First-principles data

Q: What does vdW-DF-cx give for orthorhombic silver gold chloride (AgAuCl2) in Pccm?
A: The E_form is -0.36 eV atom⁻¹.

Task: estimate the r2SCAN result for rhombohedral lanthanum actinium gallium oxide (LaAcGa2O6) in R32.
Answer: E_form -2.96 eV atom⁻¹

Task: estimate the r2SCAN result for hexagonal yttrium telluride (YTe) in P63/mmc.
Answer: E_form -1.55 eV atom⁻¹

Task: estimate the r2SCAN+rVV10 result for hexagonal RbGe3TaO9 in P-6c2.
Answer: E_form -2.24 eV atom⁻¹

Experiment gives RbBF4 (Pnma) a formation enthalpy of -1880 kJ/mol (298.15 K, National Bureau of Standards critical evaluation of thermochemical measurements).
Task: estimate the r2SCAN+rVV10 result for RbBF4 in I-42m.
Answer: E_form -3.25 eV atom⁻¹

Task: estimate the r2SCAN result for orthorhombic nickel palladium silicide (NiPdSi2) in Pmc21.
Answer: E_form -0.48 eV atom⁻¹

Q: What does HSE06 give for NaGe2N3 in Cmc21?
A: The E_form is -0.24 eV atom⁻¹.

Task: estimate the r2SCAN result for monoclinic Hf4Cs8AsF21 in Pm.
Answer: E_form -3.47 eV atom⁻¹

Task: estimate the r2SCAN result for orthorhombic SrCuAg intermetallic in Imm2.
Answer: E_form -0.13 eV atom⁻¹

Q: What does r2SCAN give for cubic Pa3Ni3Sn4 intermetallic in I-43d?
A: The E_form is -0.52 eV atom⁻¹.

Task: estimate the r2SCAN result for hexagonal SrHF in P-62m.
Answer: E_form -2.41 eV atom⁻¹

Task: estimate the r2SCAN result for tetragonal calcium beryllium oxide (CaBeO2) in I-42d.
Answer: E_form -2.91 eV atom⁻¹

Task: estimate the r2SCAN+rVV10 result for BaAu2S8O28 in I422.
Answer: E_form -1.27 eV atom⁻¹

Experiment gives LaOF (R-3m) a formation enthalpy of -1211 kJ/mol (powder, 298 K, oxide melt drop solution calorimetry).
Q: What does optB86b-vdW give for rhombohedral LaOF in R-3m?
A: The E_form is -3.92 eV atom⁻¹.

Task: estimate the r2SCAN result for tetragonal sodium palladium selenide (NaPdSe) in P4/nmm.
Answer: E_form -0.61 eV atom⁻¹

Q: What does r2SCAN+rVV10 give for monoclinic InLiHPO3 in C2?
A: The E_form is -1.77 eV atom⁻¹.

Q: What does r2SCAN give for cubic LiLuTl2 intermetallic in Fm-3m?
A: The E_form is -0.32 eV atom⁻¹.

Task: estimate the HSE06+D3 result for hexagonal lithium zinc aluminum arsenide (LiZnAl3As4) in P63mc.
Answer: E_form -0.52 eV atom⁻¹

Task: estimate the r2SCAN+D4 result for orthorhombic LuSeF in Cmcm.
Answer: E_form -3.12 eV atom⁻¹

Task: estimate the r2SCAN result for tetragonal Ti2Cd intermetallic in I4/mmm.
Answer: E_form -0.09 eV atom⁻¹

Task: estimate the r2SCAN result for cubic barium rhodium hydride (BaRhH8) in Fm-3m.
Answer: E_form -0.19 eV atom⁻¹

Task: estimate the PBEsol result for monoclinic titanium cobalt phosphide (TiCo2P6) in P21/c.
Answer: E_form -0.54 eV atom⁻¹

Task: estimate the r2SCAN result for Sc4S5 in I4/m.
Answer: E_form -2.20 eV atom⁻¹

Task: estimate the r2SCAN+rVV10 result for monoclinic In3Te4I in Cm.
Answer: E_form -0.45 eV atom⁻¹